{"compound": "tetragonal NiFe (100) surface", "space_group": "P4/nmm, #129", "system": "5.0 Å film", "method": "MACE-MPA-0 (machine-learned potential)", "E_surf [J/m^2]": 2.45}
{"compound": "tetragonal ordered Zr0.5Ti0.5O2 (100) surface", "space_group": "I-4m2, #119", "system": "5.8 Å film", "method": "DFT-PBEsol", "E_surf [J/m^2]": 0.79}
{"compound": "costibite (CoSbS)", "system": "(100) face, 8.9 Å film", "method": "DFT-PBEsol", "workfunction [eV]": 4.83}
{"compound": "monoclinic ordered TiSi0.5Ge0.5", "space_group": "C2/m, #12", "system": "neutral silicon antisite on the germanium site (Si_{Ge}), under +2.4% of biaxial strain in the (001) plane (on the ordered crystal's own axes), 36-atom cell, from the pure elements", "method": "DFT-r2SCAN", "ΔE_f [eV]": -0.38}
{"compound": "rhombohedral ordered Cd0.5Hg0.5S0.5Te0.5 (11-20) surface", "space_group": "R3m, #160", "system": "4.4 Å film", "method": "DFT (LDA)", "VBM depth below vacuum [eV]": 5.66}
{"compound": "monoclinic Tl3Al3Se5Te", "space_group": "Cm, #8", "method": "SevenNet-0+D3(BJ) (machine-learned potential)", "cell volume per atom [Å3/atom]": 28.4}
{"compound": "B1 CsCl", "method": "DFT-PBEsol", "cell parameter a [Å]": 6.888, "experimental value": "a = 7.02 Å (rocksalt)"}
{"compound": "monoclinic ordered Zr0.25Ti0.75Si", "space_group": "Pm, #6", "system": "neutral zirconium antisite on the titanium site (Zr_{Ti}) (site 2 of 3), 32-atom cell", "method": "DFT-PBE", "remark": "doubtful: the average over energy may be far from the value at the Fermi level itself, and can even change the other way", "D(E) averaged from about 0.4 eV below to about 0.4 eV above E_F [states/eV per atom]": 0.396}
{"compound": "fcc La (001) surface", "space_group": "Fm-3m, #225", "system": "12.8 Å film", "method": "DFT (LDA)", "remark": "doubtful", "D(E) averaged from about 0.2 eV below to about 0.2 eV above E_F [states/eV per atom]": 1.509}
{"compound": "hexagonal Zr4AlPb (11-20) surface", "space_group": "P-6m2, #187", "system": "5.0 Å film", "method": "DFT-PBEsol", "⟨d_NN⟩ [Å]": 2.891, "film thickness measured between the outermost atomic centers [Å]": 3.535, "shortest nearest-neighbor distance [Å]": 2.805}
{"compound": "HfGe2", "space_group": "Cmcm", "system": "neutral Hf interstitial, 30-atom cell", "method": "DFT-PBEsol", "D(E) averaged from about 0.4 eV below to about 0.4 eV above E_F [states/eV per atom]": 0.333}
{"compound": "Heusler ScAu2In", "method": "DFT-PBEsol", "cell volume per atom [Å3/atom]": 18.7, "experimental value": "volume 18.73 Å³/atom (diffraction)"}